Computed values

Experiment gives Cs2NaYCl6 (Fm-3m) a volume of 30.97 Å³/atom (diffraction). Within PET-OMat-S (machine-learned potential), dicesium sodium yttrium hexachloride (Cs2NaYCl6) in Fm-3m is found to have a volume of 32.4 Å³ per atom. Within MACE-MPA-0 (machine-learned potential), a sheet of HfSSe is found to have a mean in-plane Young's modulus of the sheet of 65.01 N/m. Within GGA-PBEsol, magnesium metastannate (MgSnO3) in R32 (uniaxial [11-20] strain of +2.4%, laterally clamped) is found to have an energy relative to the unstrained cell of 5.053 meV/atom and a uniaxial stress, positive in tension of 6.291 GPa. Within GGA-PBEsol, FeRhNiAl in Pmmm is found to have an energy of formation of -0.38 eV per atom.